Computed values

| crystal | space group | method | result | experiment |
|---|---|---|---|---|
| YMnO3 | No. 11 | hybrid DFT (HSE06) | magnitude of the largest Mn magnetic moment within atomic spheres 3.24 Bohr magnetons | YMnO3 (hexagonal, P63cm): ordered moment 2.9 μB (for Mn, 30 K, neutron powder diffraction) |
| YSc2CuAl3Ge2 | Amm2 | DFT (r2SCAN) | Fermi-level density of states 0.41 per eV per atom | - |
| RbAg2IBr6 | No. 1 | r2SCAN+rVV10 | ⟨V_Bader⟩(Rb) 29.4 Å3; ⟨V_Bader⟩(Ag) 23.1 Å3; ⟨V_Bader⟩(I) 31.7 Å3; ⟨V_Bader⟩(Br) 35.8 Å3 | - |
| LaRh2B2 | Fddd | DFT (r2SCAN) | (ρλ)_max (worst transport axis) 24.5 ×10⁻¹⁶ Ω m² | - |